Computed values

Crystal	Space group	System	measured	Functional	Calculated smallest direct gap [eV]
MgIn₂HfO₆	#164	+0.75% [11-20] uniaxial strain	-	HSE06@PBE	2.980
KNbO₃	#99	+2% [100] uniaxial strain	-	HSE06@PBE	4.210
MgHgZn2O4	P3m1	+4.5% shear strain between [0001] and [1-100]	-	r2SCAN0	1.911
NaCl-type CsCl	-	-	CsCl (Pm-3m): band gap = 8.3 eV	rSCAN	5.458
SnGeS4	P-3m1	-	-	LDA	0.905
SbSBr	#62	+1.5% equibiaxial strain in (001)	unstrained SbSBr (Pnma): optical gap = 2.22 eV (optical absorption)	HSE06@PBE	2.533
BaSrTi₂O₆	#225	-	BaSrTi2O6 (alloy, Pm-3m): smallest direct gap = 3.96 eV (film, optical transmittance)	HSE06	3.311
In2Ga3N5	R3m	-	In2Ga3N5 (alloy, P63mc): band gap = 2.05 eV (film, optical transmission)	r2SCAN+rVV10	0.486
ThCN	#12	+1% equibiaxial strain in (100)	-	HSE06	3.169
MgLa₂ZrO₆	#14	uniaxial strain ∥ [100]: +1.5%, transverse dimensions constant	-	PBEsol	4.194
InAlCO	#186	-	-	GW (G₀W₀@PBE)	1.071
CsHgF₃	#221	fixed CsPbF₃ cell	-	PBE+D3(BJ)	1.924
NaSnP	#186	-	-	PBE	1.428
WSSe	P-6m2	-	WSSe (alloy, P63/mmc): optical gap = 1.77 eV (1 layer, micro-photoluminescence peak)	rev-vdW-DF2	0.856
MgZnO₂	#166	+3% [0001] uniaxial strain	MgZnO2 (alloy, P63mc): band gap = 4.5 eV (film)	r2SCAN+rVV10	3.161
TiO₂	#137	-	TiO2 (anatase, I41/amd): smallest direct gap = 3.5 eV	revPBE	2.682
Ga₃AlN₄	#215	+1.6% equibiaxial strain in (001)	Ga3AlN4 (alloy, P63mc): band gap = 3.95 eV (film, 106 nm, 300 K, spectroscopic ellipsometry)	GW (G₀W₀@PBE)	3.416
InAl₃Sb₄	#38	+1% [001] uniaxial strain	-	GLLB-SC	1.297
wurtzite AlAs	-	(10-10) biaxial strain, ε∥ = +3.6%, ε⊥ = 0	unstrained AlAs (zincblende, F-43m): smallest direct gap = 3.02 eV (300 K)	HSE06@PBE	1.973
ScInSi2O7	C2	+1% biaxial strain in the (001) plane	-	PBEsol	3.507
LiBiHf₂O₆	#12	+0.8% equibiaxial strain in (001)	-	HSE06@PBE	4.357
CsKNiF₆	#216	-	-	LDA	1.664
Li₂GeMoO₆	#148	at p = 6 GPa	-	rSCAN	2.847
Pb3S2Se	Immm	-	-	PBEsol	0.167
alpha-TiNBr	Pmmn	-	-	HSEsol	1.480
Ba2SrTi3O9	Cmmm	-	-	PBEsol	1.937
CsPt₂Se₃	#166	+2% equibiaxial strain in (10-10)	-	LDA	0.902
In2GeSiO7	Cm	-	-	PBE+D3	2.584
In₂PAs	#160	-	-	HSE06	0.576
Li2HfO3	C2/c	-	-	PBE	4.457
Hf₂ZrSiO₈	#115	-	-	PBEsol	1.844
LaYO₃	#156	+1% equibiaxial strain in (0001)	-	GW (G₀W₀@PBE)	5.999